| Compound | Symmetry | Case | Functional | Remark | Result | lab value |
|---|---|---|---|---|---|---|
| ordered Sn0.6Si0.1Ge0.3 | Imm2, no. 44 | at 0.5 GPa | GGA-PBEsol | - | near-Fermi-level density of states (DOS, window half-width ≈ 0.2 eV) 0.109 states/eV per atom | - |
| Al7PAs2Sb4 | R3m | at 4 GPa | GGA-PBEsol | - | cell volume per atom 24.6 Å^3/atom | - |
| Ag2GeSiTe4 | Fmm2 | +2% uniaxial strain along [001] | HSE | - | unit cell dimension a 8.211 angstrom; b-axis length 9.787 angstrom; unit cell dimension c 12.42 angstrom; calculated density 5.502 g/cm^3; mean nearest-neighbor separation 2.633 angstrom; smallest first-neighbour distance of tellurium 2.487 angstrom | - |
| TaTi3C2Ge2 | Pmm2 | +1.6% uniaxial strain along [001], other dimensions held | r²SCAN | - | strain energy 3.017 meV per atom; uniaxial stress (tension positive) 4.381 GPa | - |
| BFe6Si2 | P-62m, no. 189 | - | HSE | - | net spin moment 1.61 μB per atom | - |
| ordered Zn0.25Hg0.75S0.5Se0.5 | Fmm2, no. 42 | - | HLE16 | doubtful | mean electronic dielectric constant ε_∞ 7.070; zero-frequency electronic refractive index (directional average) 2.659 | - |
| N4Ti3V2 | C2/m, no. 12 | - | r2SCAN+rVV10 | doubtful: it includes the strain energy of another functional's geometry | formation enthalpy -1.70 eV/atom | - |
| L12 Co3Ti | - | +0.8% axial strain in the [111] direction | CHGNet 0.3.0 (machine-learned potential) | - | strain energy 0.336 meV per atom; uniaxial stress (tension positive) 1.123 GPa | - |
| CCaRu | P4/nmm, no. 129 | at 4.5 GPa | r2SCAN+SOC | - | near-Fermi-level density of states (DOS, window half-width ≈ 0.2 eV) 0.482 states/eV per atom | - |
| Nb3WTi2C6 | P-3m1 | - | r2SCAN+SOC | - | near-Fermi-level density of states (DOS, window half-width ≈ 0.4 eV) 0.342 states/eV per atom | - |
| Hf2Ni2Pd2Sb4Ti | Pm, no. 6 | at 8 GPa | PET-OMat-S (machine-learned potential) | - | cell volume per atom 18.2 Å^3/atom | - |
| Zr6FeGaSn | P-6 | - | PBEsol+SOC | - | near-Fermi-level density of states (DOS, window half-width ≈ 0.2 eV) 1.144 states/eV per atom | - |
| ordered BiSn0.5Ge0.5SbTe4 | Pm, no. 6 | - | vdW-DF2 | - | harmonic mean of the directional hole effective masses 0.125 m_0 | - |
| CuNdPb | P63/mmc, no. 194 | - | LDA+U | not the ground state | net spin moment 1.03 μB per atom | - |
| Cs2NiTeO6 | P-3m1 | at 8 GPa | HSE | - | calculated lowest direct bandgap 3.392 eV | - |
| chalcopyrite copper gallium sulfide | I-42d, no. 122 | - | PET-OMAD-S (machine-learned potential) | - | cell volume per atom 18.3 Å^3/atom | volume = 18.72 Å³/atom (diffraction) |
| C4H4Cl2HgN2 | C2/c, no. 15 | - | rVV10 | - | formation enthalpy -0.16 eV/atom | - |
| LiNaBi2Te4 | Imma | Imma order with 62% unlike pairs | SOGGA | doubtful: it includes the strain energy of another functional's geometry | E − E(P2/m ordering) 56.02 meV per atom | - |
| Li7Nb12N24 | P-1 | on the lattice of Li7Nb12O24 | GGA-PBEsol | - | mean nearest-neighbor separation 1.893 angstrom; average distance from the N site to its first coordination shell 2.079 angstrom | - |
| AuIn4La12Pd | P-62m, no. 189 | -2.25% (0001) biaxial strain | r²SCAN | - | unit cell dimension a 8.889 angstrom; unit cell dimension c 8.356 angstrom; calculated density 7.056 g/cm^3; mean nearest-neighbor separation 3.222 angstrom; smallest first-neighbour distance of indium 3.388 angstrom; maximum distance from In to its first-shell neighbors 3.878 angstrom | - |
| CGeSc6 | P2/m, no. 10 | - | r²SCAN | doubtful: the average over energy may be far from the value at the Fermi level itself, and can even change the other way | near-Fermi-level density of states (DOS, window half-width ≈ 0.2 eV) 1.121 states/eV per atom | - |
| Al2B3In3P8 | P222, no. 16 | +2% (010) biaxial strain | HSE | - | calculated lowest direct bandgap 1.459 eV | - |
| ordered Cd0.75Zn0.25Se0.625Te0.375 | P3m1, no. 156 | - | GGA-PBEsol | - | cell volume per atom 28.9 Å^3/atom | - |
| GeLuZn | P63/mmc, no. 194 | fixed LaZnGe cell | r²SCAN | - | C33 69.96 GPa; C44 18.59 GPa; Poisson's ratio ν_H in the Hill approximation 0.187; longitudinal acoustic velocity (polycrystalline average) 3.186 km s⁻¹; v_t (polycrystal) 1.976 km s⁻¹; Debye temperature Θ_D from the average sound velocity 227.6 K | - |